Calculated properties

Within r2SCAN+rVV10, monoclinic PdSeS (space group P21/c, monoclinic) (+0.5% [001] uniaxial strain) is found to have an energy relative to the unstrained cell of 0.041 meV/atom and a uniaxial stress, positive in tension of 0.124 GPa.
Within DFT (PBE), tetragonal Ti2NiCu (space group P4/mmm, tetragonal) is found to have a density of states within about 0.2 eV of the Fermi level of 1.430 states/eV per atom and a mean Fermi velocity of 2.270 10⁵ m/s.
cubic Fe3Ni (space group Pm-3m, cubic) (in the unit cell of Fe3Pd) was studied in WC, where its density of states within about 0.2 eV of the Fermi level equals 1.281 states/eV per atom, its mean Fermi velocity equals 2.698 10⁵ m/s, its spin polarisation near the Fermi level equals -73.36 % and its largest spin moment on one atom equals 2.739 μB.
tetragonal FeRuCo3Ni3 (space group P-4m2, tetragonal) (+1% [100] uniaxial strain) was studied in DFT (PBE), where its density of states within about 0.2 eV of the Fermi level equals 1.166 states/eV per atom, its spin polarisation near the Fermi level equals -17.88 %, its largest spin moment on one atom equals 2.745 μB, its energy relative to the unstrained cell equals 0.471 meV/atom and its uniaxial stress, positive in tension equals 1.502 GPa.
rhombohedral InMnCl3 (space group R3m, rhombohedral) was studied in DFT (PBE) (remark: not the ground state), where its net magnetic moment equals 1.0 μB per atom.
Within revTPSS, cubic Rh3Ge (space group Pm-3m, cubic) (in the unit cell of Pd3Ge) is found to have a density of states within about 0.2 eV of the Fermi level of 1.312 states/eV per atom and a mean Fermi velocity of 2.196 10⁵ m/s.
tetragonal ordered GaP0.5Sb0.5 (space group P-4m2, tetragonal) was studied in DFT (LDA), where its volume equals 24 Å³ per atom.
tetragonal HfCrFe2 (space group P4/mmm, tetragonal) (under uniaxial strain of -3.6% in the [001] direction, other dimensions fixed) was studied in DFT (PBEsol), where its lowest optical phonon at the zone centre (negative if imaginary) equals 114.6 cm⁻¹.
In experiments on unstrained CsPbBr3 (Pnma), the hole mass is 0.24 m_e (single crystal, angle-resolved photoelectron spectroscopy). orthorhombic cesium lead bromide (space group Pnma, orthorhombic) (+1% [100] uniaxial strain) was studied in r2SCAN+rVV10, where its hole mass (harmonic mean over directions) equals 1.565 m_e.
Within DFT (PBEsol), trigonal NaAgCl2 (space group P-3m1, trigonal) is found to have a volume of 21 Å³ per atom.
Within DFT (PBE), triclinic GeSiN2O (space group P1, triclinic) (P1 ordered phase, 64% dissimilar pairs) (remark: doubtful: it includes the strain energy of another functional's geometry) is found to have an energy relative to the Cm order of 2.693 meV/atom.
Within rSCAN, cubic ordered InP0.25As0.75 (space group P-43m, cubic) is found to have a calculated band gap of 0.3 eV.